Calculated properties

Crystal & Space group & System & Functional & Remark & Result & observed \\
\hline
CrTi$_{2}$ZrN$_{4}$ & No. 160 & substitutional P impurity at the N site (PN) (next to 3 Cr and 3 Ti), 1 out of 16 & DFT (PBEsol) & - & a-axis lattice constant 3.068 Å; c-axis lattice parameter 29.32 Å; mean dopant–neighbour distance over the 6 closest atoms 2.338 Å; change in average atomic volume 2.933 % & - \\
antiperovskite Ca$_{3}$SnO & - & - & r2SCAN meta-GGA & - & a-axis lattice constant 4.817 Å & a = 4.827 Å (single crystal, 295 K, single-crystal X-ray diffraction) \\
ScIrAu$_{2}$ & No. 123 & substitutional Hf impurity at the Sc site (HfSc), 1 out of 8 & r2SCAN meta-GGA & - & a-axis lattice constant 3.994 Å; c-axis lattice parameter 4.179 Å; mean dopant–neighbour distance over the 12 closest atoms 2.865 Å; change in average atomic volume 0.403 % & - \\
ζ′-Au$_{5}$Sn & - & substitutional Ga impurity at the Au site (GaAu) (next to 10 Au and 2 Sn), with 2.5% gallium & DFT (PBEsol) & - & a-axis lattice constant 5.089 Å; c-axis lattice parameter 14.36 Å; mean dopant–neighbour distance over the 12 closest atoms 2.925 Å; change in average atomic volume -0.006 % & - \\
ordered Mg$_{1.5}$Zn$_{0.5}$IrSi & No. 156 & - & r2SCAN meta-GGA & - & a-axis lattice constant 4.135 Å; c-axis lattice parameter 8.661 Å & - \\
hexagonal Mg₁₄YMn & P6̄m2, #187 & Pb incorporated on the Mg sublattice (next to 12 Mg), 1 in 42 & DFT (PBEsol) & - & a-axis lattice constant 6.418 Å; c-axis lattice parameter 10.14 Å; mean dopant–neighbour distance over the 12 closest atoms 3.223 Å; change in average atomic volume 0.449 % & - \\
BaAuCu & P-6m2 & Ag substituting for Au, 1 in 8 & r2SCAN meta-GGA & - & a-axis lattice constant 4.543 Å; c-axis lattice parameter 4.469 Å; mean dopant–neighbour distance over the 3 closest atoms 2.640 Å; change in average atomic volume 0.339 % & - \\
MgLa$_{3}$Zn$_{4}$ & No. 166 & - & r2SCAN meta-GGA & - & a-axis lattice constant 5.123 Å; c-axis lattice parameter 25.99 Å; mass density 5.924 g cm⁻³; nearest-neighbor distance averaged over all atoms 3.094 Å; minimum nearest-neighbour distance 3.029 Å & - \\
monoclinic disilver carbonate & - & substitutional Zn impurity at the Ag site (ZnAg), 1 out of 12 & r2SCAN meta-GGA & - & a-axis lattice constant 3.183 Å; cell parameter along the b axis 9.748 Å; c-axis lattice parameter 4.860 Å; mean dopant–neighbour distance over the 3 closest atoms 2.022 Å; change in average atomic volume 0.034 % & - \\
HfNiAl$_{5}$ & No. 123 & - & r2SCAN meta-GGA & - & a-axis lattice constant 4.097 Å; c-axis lattice parameter 6.635 Å & - \\
ordered Mg$_{0.375}$Zn$_{0.625}$S$_{0.625}$Se$_{0.375}$ & No. 6 & substitutional As impurity at the Se site (AsSe) (site 3 of 3), 1 out of 6 & r2SCAN meta-GGA & - & a-axis lattice constant 6.847 Å; cell parameter along the b axis 3.934 Å; c-axis lattice parameter 13.02 Å; mean dopant–neighbour distance over the 4 closest atoms 2.451 Å; change in average atomic volume -0.041 % & - \\
KNa$_{2}$VO$_{4}$ & No. 121 & - & r2SCAN meta-GGA & - & a-axis lattice constant 5.739 Å; c-axis lattice parameter 7.247 Å & - \\
RbPt2Se3 & R-3m & - & HSE06 hybrid DFT & - & a-axis lattice constant 7.417 Å; c-axis lattice parameter 20.79 Å; mass density 7.166 g cm⁻³; nearest-neighbor distance averaged over all atoms 2.633 Å; mean bond length at the Se site for 3-fold coordination 2.469 Å & - \\
germanium (Ge) & No. 164 & Pd substitutional (PdGe), 1 out of 36 & r2SCAN meta-GGA & - & a-axis lattice constant 3.996 Å; c-axis lattice parameter 6.589 Å; mean dopant–neighbour distance over the 4 closest atoms 2.414 Å; change in average atomic volume -0.011 % & - \\
Ra2VNbO6 & I4/mmm & Gd substituting for Ra, 1 in 6 & DFT (PBEsol) & not the ground state & a-axis lattice constant 5.707 Å; c-axis lattice parameter 8.027 Å; mean dopant–neighbour distance over the 12 closest atoms 2.759 Å; change in average atomic volume -1.837 % & - \\
Bi$_{2}$Al$_{4}$O$_{9}$ & No. 55 & substitutional Ga impurity at the Al site (GaAl) (6-fold site), 1 out of 8 & r2SCAN meta-GGA & - & a-axis lattice constant 7.761 Å; cell parameter along the b axis 8.157 Å; c-axis lattice parameter 5.733 Å; mean dopant–neighbour distance over the 6 closest atoms 1.978 Å; change in average atomic volume 1.327 % & - \\